Computed values

* Ga1 Ge2 Sr1 Zn1 in I-4m2: PBEsol volume 20.8 Å³ per atom
* ordered CuSn0.5Ge0.5P2 in I-4: PBEsol volume 19.5 Å³ per atom
* Nb in Im-3m: PBEsol volume 17.5 Å³ per atom; vs experiment: volume = 18.07 Å³/atom (diffraction)
* CsRb3Se2 in P-4m2: PBEsol+D3(BJ) volume 40.9 Å³ per atom
* Fe2 Ge1 Si1 Y1 in I4mm: PET-OMat-S (machine-learned potential) volume 15.5 Å³ per atom
* Ga1 In1 O4 Zn1 in R3m, +0.75% uniaxial strain along [1-100]: PET-OMat-S (machine-learned potential) volume 12.2 Å³ per atom
* BaAu2HfSe3S in P1: BEEF-vdW volume 30.2 Å³ per atom
* ordered Cd0.4Zn0.6 in P-3m1: PBEsol volume 18.7 Å³ per atom
* Cs2GeF2Cl4 in I4/mmm, at 3 GPa: PET-MAD-S 1.6+D3(BJ) (machine-learned potential) volume 23.7 Å³ per atom
* epsilon-TaN in P-62m, -0.8% biaxial strain in the (0001) plane: PBEsol volume 11.1 Å³ per atom; vs experiment: unstrained TaN (P-62m): volume = 11.34 Å³/atom (diffraction)
* fluorite-type LaH2, +2% biaxial strain in the (110) plane: MS-PBEl volume 15.6 Å³ per atom; vs experiment: unstrained LaH2 (Fm-3m): volume = 15.17 Å³/atom (diffraction)
* Ca2 Mg1 O3 in Immm, at 3 GPa: LDA volume 11.6 Å³ per atom
* Al1 Mn3 V2 in Cmmm, +1.6% uniaxial strain along [100]: PET-OMat-S (machine-learned potential) volume 12.4 Å³ per atom
* C1 La1 Mo2 Si2 in P4/mmm, +2.4% uniaxial strain along [110]: vdW-DF-cx volume 16.3 Å³ per atom
* K3Ag2AuF6 in C2/m: HISS+SOC volume 22.4 Å³ per atom
* Ge2 V1 W3 in P4/mmm: vdW-DF3-opt2 volume 15.0 Å³ per atom